Simulation summary

Experiment gives unstrained InS (Pnnm) a highest zone-centre phonon of 317.6 cm⁻¹ (single crystal, 300 K, Raman scattering). PBEsol predicts that InS [Pnnm] ((001)-plane biaxial strain: -0.5%) (remark: without LO-TO splitting) has a highest phonon wavenumber at q = 0 (without LO–TO splitting) of 321 1/cm. r²SCAN gives black orthorhombic CsPbI3 ((001)-plane biaxial strain: -1%) a frequency of the lowest Γ-point optical mode (negative values denote imaginary frequencies) of 16.78 1/cm. PBEsol predicts that antiperovskite Sr3SnO [Pm-3m] (-2.4% biaxial strain in the (001) plane) (remark: without LO-TO splitting) has a highest phonon wavenumber at q = 0 (without LO–TO splitting) of 289 1/cm. r2SCAN+SOC predicts that Na4BaP2 [R-3m] has a mean atomic volume of 25.3 Å3/atom. PET-OMat-S (machine-learned potential) predicts that ordered Hf0.5Ti0.5Au [P4mm] has a mean atomic volume of 18.4 Å3/atom. HSE06 predicts that Ca3AlO4F [I4/mcm] has an electron effective mass m* of 0.44 m0. PBEsol+DMFT predicts that PtPd3 [P-6m2] has a largest lasting magnetic moment of any d shell in the paramagnetic regime of 0.120 Bohr magnetons, a largest instantaneous d-shell magnetic moment of 0.735 Bohr magnetons and a quasiparticle mass renormalisation of 1.175. LDA predicts that Ta3Mn2Fe [P4/mmm] has a net magnetic moment μ of 0.09 Bohr magnetons per atom.